cubic Ni₂AuSn (space group Fm-3m)
functional: GAM
atomic volume: 15.0 Å³/atom

orthorhombic Sc₃SiSe₂ (space group Immm)
functional: DFT-HSE06
atomic volume: 20.3 Å³/atom

RbKZn2As2 (space group P-3m1)
functional: DFT-HSE06
atomic volume: 27.9 Å³/atom

tetragonal AlB₃N₄ (space group P-4m2)
functional: BLYP
atomic volume: 7.2 Å³/atom

monoclinic Na₃Ag₂AuF₆ (space group C2/m)
functional: PET-MAD-S 1.6 (machine-learned potential)
atomic volume: 15.1 Å³/atom

Na3InP2 (space group Ibam)
functional: DFT-r2SCAN
atomic volume: 24.7 Å³/atom
experiment: Na3InP2 (P21/c): volume = 22.15 Å³/atom (diffraction)

tetragonal TlIn₃F₄ (space group I4mm)
functional: rVV10
atomic volume: 20.5 Å³/atom

SiGe (space group P21), -3% uniaxial strain along [100]
functional: DFT-r2SCAN
atomic volume: 19.1 Å³/atom

L10 NiFe
functional: TPSS
atomic volume: 11.0 Å³/atom
experiment: volume = 11.49 Å³/atom (diffraction)

inverse spinel Mg₂SnO₄ (space group Imma)
functional: DFT-PBEsol
atomic volume: 11.6 Å³/atom

tetragonal SrAg₂Te₂ (space group I4/mmm)
functional: DFT-HSE06
atomic volume: 28.0 Å³/atom

orthorhombic Mg₄Al (space group Immm)
functional: DFT-r2SCAN
atomic volume: 21.0 Å³/atom

Zn2HfO4 (space group Pbam)
functional: DFT-PBEsol
atomic volume: 11.6 Å³/atom

monoclinic Hf₃N₄ (space group C2/m)
functional: r2SCAN-L
atomic volume: 13.1 Å³/atom
experiment: Hf3N4 (I-43d): volume = 10.75 Å³/atom (diffraction)

RbHS (space group Cmcm), -1% biaxial strain in the (001) plane
functional: DFT (LDA)
atomic volume: 22.6 Å³/atom

triclinic Pb₂HfZrO₆ (space group P1), at p = 3 GPa
functional: DFT-r2SCAN
atomic volume: 14.1 Å³/atom

HP3-SiS₂, +0.5% [100] uniaxial strain
functional: DFT-r2SCAN
atomic volume: 22.3 Å³/atom
experiment: unstrained SiS2 (I-42d): volume = 21.34 Å³/atom (diffraction)

rhombohedral Cd₂Zn₃S₂Se₃ (space group R3m), biaxially strained by +1% in the (11-20) plane
functional: DFT-HSE06
atomic volume: 24.3 Å³/atom

hexagonal LiGeN (space group P6₃mc)
functional: DFT (LDA)
atomic volume: 11.7 Å³/atom

hexagonal NaTlTe₂ (space group P-6m2)
functional: PET-OMAD-S (machine-learned potential)
atomic volume: 34.2 Å³/atom

CsRbThPbS4 (space group P2/m)
functional: MACE-MPA-0+D3(BJ) (machine-learned potential)
atomic volume: 30.7 Å³/atom

rhombohedral Y₂In₂S (space group R-3m), biaxially strained by -1% in the (0001) plane
functional: r2SCAN+D3(BJ)
atomic volume: 25.7 Å³/atom

CdZnS2 (space group P-4m2), at 1 GPa
functional: DFT-r2SCAN
atomic volume: 22.0 Å³/atom

tetragonal Ti₃Nb₂Pd (space group P4/mmm)
functional: DFT-PBEsol
atomic volume: 16.2 Å³/atom